Computed values

In experiments on unstrained GaAs (F-43m), the highest zone-centre phonon is 269.1 cm⁻¹ (polycrystal, 295 K, micro-Raman). When zinc-blende GaAs in F-43m (+1.6% uniaxial strain along [110]) is calculated with SevenNet-0 (machine-learned potential) (remark: without LO-TO splitting), the highest Γ-point phonon frequency is 216 cm-1.
Experimentally, unstrained BaTiO3 (P4mm) has a highest zone-centre phonon of 515 cm⁻¹ (single crystal, Raman). We ran DFT-PBE on cubic BaTiO3 in Pm-3m (-1% biaxial strain in the (001) plane) (remark: without LO-TO splitting) and found that its highest Γ-point phonon frequency is 463 cm-1.
Experimentally, InN (F-43m) has a highest zone-centre phonon of 457 cm⁻¹ (film, Raman scattering). When wurtzite InN in P63mc (-1.5% biaxial strain in the (11-20) plane) is calculated with DFT-PBEsol (remark: without LO-TO splitting), the highest Γ-point phonon frequency is 570 cm-1.
When InMg6LiO8 in P4/mmm is calculated with DFT-PBE (remark: without LO-TO splitting), the highest Γ-point phonon frequency is 643 cm-1.
Measurements on unstrained SrSe (Fm-3m) find a zone-centre TO phonon of 141 cm⁻¹. We ran MACE-MPA-0 (machine-learned potential) on SrSe in Fm-3m (on the lattice of CaSe) (remark: without LO-TO splitting) and found that its highest Γ-point phonon frequency is 168 cm-1.
We ran MACE-MPA-0 (machine-learned potential) on CaMg4Sc in F-43m (remark: without LO-TO splitting) and found that its highest Γ-point phonon frequency is 304 cm-1.
When Zn3S2Te in I-4m2 (-3% biaxial strain in the (001) plane) is calculated with DFT-PBE (remark: without LO-TO splitting), the highest Γ-point phonon frequency is 306 cm-1.
We ran DFT-PBE on Ge3SSe2 in I4/mmm (remark: without LO-TO splitting) and found that its highest Γ-point phonon frequency is 168 cm-1.
We ran PET-OMat-S (machine-learned potential) on Sn2GeSi5 in R3m (remark: without LO-TO splitting) and found that its highest Γ-point phonon frequency is 452 cm-1.
We ran SevenNet-0 (machine-learned potential) on NiCo2Si6 in P-3m1 (-3.6% biaxial strain in the (0001) plane) (remark: without LO-TO splitting) and found that its highest Γ-point phonon frequency is 402 cm-1.
When Ta2Nb3N5 in P-6m2 (-1.5% biaxial strain in the (0001) plane) is calculated with PET-OMat-S (machine-learned potential) (remark: without LO-TO splitting), the highest Γ-point phonon frequency is 659 cm-1.
When Sc2O3 (Ia-3) is measured, the highest zone-centre phonon is 669 cm⁻¹ (powder, Raman). When Sc2O3 in P6/mmm is calculated with DFT-PBEsol (remark: without LO-TO splitting), the highest Γ-point phonon frequency is 715 cm-1.
We ran PET-OMAD-S (machine-learned potential) on SnGe in P6_3mc (+1.2% biaxial strain in the (11-20) plane) (remark: without LO-TO splitting) and found that its highest Γ-point phonon frequency is 221 cm-1.
Experiment gives AlN (F-43m) a highest zone-centre phonon of 646 cm⁻¹ (film, infrared spectroscopic ellipsometry). When wurtzite AlN in P63mc (-2.4% uniaxial strain along [11-20], other dimensions held) is calculated with DFT-PBEsol (remark: without LO-TO splitting), the highest Γ-point phonon frequency is 733 cm-1.
We ran MACE-MPA-0 (machine-learned potential) on Lu3GaO6 in Cm (remark: without LO-TO splitting) and found that its highest Γ-point phonon frequency is 650 cm-1.
When PbSnS2 in P4/mmm (+4.5% shear strain between [110] and [001]) is calculated with MACE-MPA-0 (machine-learned potential) (remark: without LO-TO splitting), the highest Γ-point phonon frequency is 129 cm-1.
As measured, Si0.5Ge0.5 (diamond-type random alloy, Fd-3m) has a highest zone-centre phonon of 490 cm⁻¹ (film, 300 K, Raman scattering). When wurtzite SiGe in P63mc (-3.6% uniaxial strain along [0001], other dimensions held) is calculated with MACE-MPA-0 (machine-learned potential) (remark: without LO-TO splitting), the highest Γ-point phonon frequency is 343 cm-1.
We ran DFT-PBEsol on SnAg2Zn in Fm-3m (remark: without LO-TO splitting) and found that its highest Γ-point phonon frequency is 119 cm-1.
Experiment gives unstrained ZnS (F-43m) a highest zone-centre phonon of 277 cm⁻¹ (Raman scattering at room temperature). When 4H-ZnS (+1.6% biaxial strain in the (0001) plane, other dimensions held) is calculated with PET-OMat-S+D3(BJ) (machine-learned potential) (remark: without LO-TO splitting), the highest Γ-point phonon frequency is 334 cm-1.
When HfSi7C8 in P3m1 is calculated with DFT-PBE (remark: without LO-TO splitting), the highest Γ-point phonon frequency is 917 cm-1.
When VBaSb2 in I4/mmm is calculated with PET-OMat-S (machine-learned potential) (remark: without LO-TO splitting), the highest Γ-point phonon frequency is 242 cm-1.
When antiperovskite Na3OCl (-2% biaxial strain in the (111) plane) is calculated with DFT-PBEsol (remark: without LO-TO splitting), the highest Γ-point phonon frequency is 434 cm-1.
When Cs2NaYCl6 (Fm-3m) is measured, the highest zone-centre phonon is 285 cm⁻¹ (Raman spectroscopy). When Cs2NaYCl6 in Fm-3m is calculated with DFT-PBEsol (remark: without LO-TO splitting), the highest Γ-point phonon frequency is 285 cm-1.
When TaW3Si8 in Immm is calculated with PET-OMat-S (machine-learned potential) (remark: without LO-TO splitting), the highest Γ-point phonon frequency is 411 cm-1.
When TiTaRu2 in Fm-3m is calculated with DFT (r2SCAN) (remark: without LO-TO splitting), the highest Γ-point phonon frequency is 223 cm-1.
Measurements on unstrained ZnTe (zinc blende, F-43m) find a highest zone-centre phonon of 177 cm⁻¹ (single crystal, 300 K, off-resonance Raman). We ran DFT-PBE on hexagonal ZnTe in P6_3mc (-1% uniaxial strain along [0001]) (remark: without LO-TO splitting) and found that its highest Γ-point phonon frequency is 174 cm-1.
We ran PET-OMat-S (machine-learned potential) on FeVP in F-43m (remark: without LO-TO splitting) and found that its highest Γ-point phonon frequency is 365 cm-1.
As measured, ZrO2 (tetragonal, P42/nmc) at ambient pressure has a highest zone-centre phonon of 648 cm⁻¹ (powder, Raman spectroscopy). We ran rigid-ion Morse (force field) on ZrO2 in P4_2/nmc (at 2 GPa) (remark: doubtful: this method may have relaxed the cell to another structure than the given one; without LO-TO splitting) and found that its highest Γ-point phonon frequency is 721 cm-1.
When In4PAs3 in Cm is calculated with DFT (r2SCAN) (remark: without LO-TO splitting), the highest Γ-point phonon frequency is 301 cm-1.
We ran DFT-PBEsol on CoCuAl2 in P4/mmm (remark: without LO-TO splitting) and found that its highest Γ-point phonon frequency is 363 cm-1.
In experiments on unstrained ZnO (P63mc), the highest zone-centre phonon is 551.7 cm⁻¹ (single crystal, 10 K, inelastic neutron scattering). We ran DFT (LDA) on wurtzite ZnO in P6_3mc (+1.5% shear strain between [11-20] and [0001]) (remark: without LO-TO splitting) and found that its highest Γ-point phonon frequency is 555 cm-1.
When ZrZn4P2Sb2 in P4/mmm is calculated with MACE-MPA-0 (machine-learned potential) (remark: without LO-TO splitting), the highest Γ-point phonon frequency is 326 cm-1.